## Ge$_{7}$S$_{2}$Te$_{5}$ in Cm, neutral sulfur on the tellurium site (site 1 of 5), calculated in a cell of 56 atoms
hybrid DFT (HSE06) results
calculated width of the largest electronic gap close to E$_{F}$: 0.787 eV
calculated E$_{gap}$ (HOMO-LUMO): 0.787 eV

## LaCoSnN in P4/nmm
SOGGA results
D(E) averaged from about 0.4 eV below to about 0.4 eV above E$_{F}$: 0.752 states/eV per atom
spin polarization near the Fermi level: -28.50 %
largest atomic spin magnetic moment: 0.379 μ_B

## V5O12 in P1, Ti substituting for V (site 5 of 5), 10% Ti
DFT (r2SCAN) results
a: 4.862 Å
lattice parameter b: 5.239 Å
c: 7.437 Å
average distance from the dopant site to its 2 nearest neighbors: 1.798 Å
relative change in mean atomic volume: 1.024 %

## Ta3InB2 in P63/mmc
hybrid DFT (HSE06) results
D(E) averaged from about 0.4 eV below to about 0.4 eV above E$_{F}$: 0.228 states/eV per atom

## Pb3Mg2Se2Te3 in Immm
DFT (PBEsol) results
formation enthalpy: -0.62 eV per atom

## LaYRhCu in F-43m
DFT (PBEsol) results
lowest zone-centre optic mode frequency (negative when imaginary): 57.97 cm⁻¹

## Ge$_{3}$Si$_{8}$C in P3m1, tin replacing silicon (site 5 of 8), 1 of 32 replaced
DFT (PBEsol) results
calculated E$_{gap}$ (HOMO-LUMO): 0.000 eV

## MoIr3 in P63/mmc, Be substituting for Ir, 1 in 18
DFT (r2SCAN) results
substitution energy E$_{sub}$: 0.55 eV

## Y3FeAg in P21/m, (010) surface, 7.6 Å film
vdW-DF2 results
D(E) averaged from about 0.2 eV below to about 0.2 eV above E$_{F}$: 1.077 states/eV per atom

## GaB$_{5}$P$_{6}$ in P1, germanium replacing boron (site 3 of 5), 1 of 10 replaced
PET-MAD-S 1.6 (machine-learned potential) results
substitution energy E$_{sub}$: 1.34 eV

## ordered In$_{0.75}$Ga$_{0.25}$Sb$_{0.5}$As$_{0.5}$ in Amm2
WC results
atomic volume: 31.5 Å³/atom

## Ca$_{3}$Mg$_{4}$Y$_{2}$(11-20) in P-3m1, thickness t = 11.0 Å
DFT (r2SCAN) results
vacuum work function: 3.30 eV

## Ba$_{2}$SrAg$_{6}$ in P-31m
TM results
D(E) averaged from about 0.4 eV below to about 0.4 eV above E$_{F}$: 0.427 states/eV per atom

## ordered PbS$_{0.25}$Se$_{0.5}$Te$_{0.25}$ in R3m, antimony replacing lead (next to 3 Se and 3 Te), 1 of 16 replaced
hybrid DFT (HSE06) results
remark: doubtful: it includes the strain energy of another functional's geometry
substitution energy E$_{sub}$: 1.60 eV

## B$_{4}$PAs$_{2}$Sb in Cm, sulfur replacing arsenic (site 1 of 2), 1 of 12 replaced
vdW-DF3-opt2 results
substitution energy E$_{sub}$: 1.13 eV

## ordered CdS$_{0.4}$Se$_{0.6}$(11-20) in R3m, thickness t = 8.5 Å
DFT (PBEsol) results
ionization potential (IP): 5.81 eV

## SrMg$_{2}$PtGe(100) in I4mm, thickness t = 6.6 Å
hybrid DFT (HSE06) results
calculated E$_{g}$: 0.00 eV

## A15 V$_{3}$Pd, titanium replacing palladium, 1 of 8 replaced
r2SCAN+SOC results
D(E) averaged from about 0.4 eV below to about 0.4 eV above E$_{F}$: 1.143 states/eV per atom

## Ir$_{7}$Zn in Fm-3m, neutral iridium on the zinc site, supercell size: 32 atoms, chemical potential limit: Ir-rich
SCAN+rVV10 results
remark: doubtful: it includes the strain energy of another functional's geometry
E$_{form}$: 0.31 eV

## FrLiPo(100) in P4/nmm, thickness t = 15.4 Å
hybrid DFT (HSE06) results
ionization potential (IP): 4.04 eV

## ordered InSe$_{0.75}$S$_{0.25}$ in Pm, neutral selenium-site vacancy (site 1 of 3), relative to the pure elements, supercell of 32 atoms
HSE06+D3(BJ) results
remark: doubtful: it includes the strain energy of another functional's geometry
E$_{form}$: 2.72 eV

## PtNiZn$_{3}$(010) in C2/c, thickness t = 13.6 Å
HSE12 results
vacuum work function: 3.64 eV

## YMnNiGe$_{2}$(100) in I-4m2, thickness t = 4.0 Å
PBEsol+DMFT results
largest screened d-shell local moment in the paramagnetic phase: 3.723 μ_B
largest instantaneous d-electron local moment: 3.830 μ_B

## alpha-CuGaO$_{2}$, manganese replacing copper, Mn doping level: 25%
hybrid DFT (HSE06) results
remark: doubtful: the moment doesn't fit the electron count, so bands are partly filled on this k-mesh
calculated width of the largest electronic gap close to E$_{F}$: 1.312 eV
calculated E$_{gap}$ (HOMO-LUMO): 0.000 eV
total magnetic moment per cell: 4.25 μ_B
largest atomic spin magnetic moment: 3.797 μ_B
measured: undoped CuGaO2 (R-3m): band gap = 2.55 eV (powder, optical absorption)